Simulation summary

Si2GeO6 (space group C222) | GGA-PBEsol | CBM effective mass: 0.55 m0
YGa2Al3N6 (space group P3m1), +3% (11-20) biaxial strain | GLLB-SC | CBM effective mass: 0.25 m0
Cd2SnGeO6 (space group R3) | GGA-PBEsol | CBM effective mass: 0.14 m0
Sr2BN2I (space group R-3m) | GGA-PBEsol | CBM effective mass: 0.37 m0
KCrAs2O7 (space group C2) | GGA-PBE | CBM effective mass: 0.72 m0
Hf3Se2S4 (space group P-1) | GLLB-SC (remark: doubtful) | CBM effective mass: 0.60 m0
15R-silicon carbide (space group R3m), ε_biax = +1% in the (0001) plane, all other strains zero | mBJ | CBM effective mass: 0.38 m0 [observed: unstrained SiC (15R, R3m): electron mass 1 m_e]
Al4TeSeS2 (space group P3m1), pressurized to 3 GPa | rVV10 | CBM effective mass: 0.57 m0
SiGe (space group P3m1), +1% (10-10) biaxial strain | r²SCAN | CBM effective mass: 0.29 m0
LaCuSTe (space group P2_1/c) | r²SCAN | CBM effective mass: 0.39 m0
CdGeTi2O6 (space group R3) | GGA-PBEsol (remark: doubtful) | CBM effective mass: 1.48 m0
lead chloride (space group P4_2/mnm) | WC | CBM effective mass: 0.58 m0
Ti3ZrO8 (space group Pmm2), in the Hf3ZrO8 lattice | GGA-PBEsol (remark: doubtful) | CBM effective mass: 0.92 m0
AlB3N3P (space group Pmm2) | r2SCAN+D3(BJ) | CBM effective mass: 0.51 m0
Sc2YInO6 (space group R3), +1.5% (0001) biaxial strain | GGA-PBEsol | CBM effective mass: 0.50 m0
Ga2In3AlN6 (space group Pmm2), pressurized to 4 GPa | GGA-PBEsol (remark: doubtful: the gap is so narrow that the bands may be inverted) | CBM effective mass: 0.25 m0
InGaAlP3 (space group Cm) | RPBE+D3 | CBM effective mass: 0.13 m0
CsSr2AsCl2 (space group P-6m2) | GGA-PBEsol | CBM effective mass: 0.26 m0
CsPbBr2Cl (space group P4/mmm), -1.6% biaxial strain in the (100) plane | GGA-PBEsol | CBM effective mass: 0.19 m0
Ge2SSe (space group P2_1/c) | rVV10 | CBM effective mass: 0.33 m0
B3P2As (space group I-4m2), uniaxially strained by -0.5% along [100] | r²SCAN | CBM effective mass: 0.32 m0
B1 zinc oxide, ε_biax = +1.6% in the (001) plane, all other strains zero | PBE+D3(BJ) | CBM effective mass: 0.16 m0 [observed: unstrained ZnO (P63mc): electron mass 0.3 m_e]
CdSn5S6 (space group Pm), +0.75% (010) biaxial strain | rVV10 | CBM effective mass: 0.32 m0
Mg2ZnHgSTe3 (space group Pmm2), -0.5% biaxial strain in the (001) plane | LDA | CBM effective mass: 0.10 m0